First-principles data

compound & symmetry & system & lab value & theory & computed smallest direct gap [eV] \\
\hline
aluminum nitride (AlN) & #225 & (001) facet, 8.1 Å film & AlN (F-43m): smallest direct gap 5.93 eV (film, spectroscopic ellipsometry) & PBEsol & 3.344 \\
α-PtO2 & P-3m1 & sheet, 4 layers & - & GLLB-SC & 3.055 \\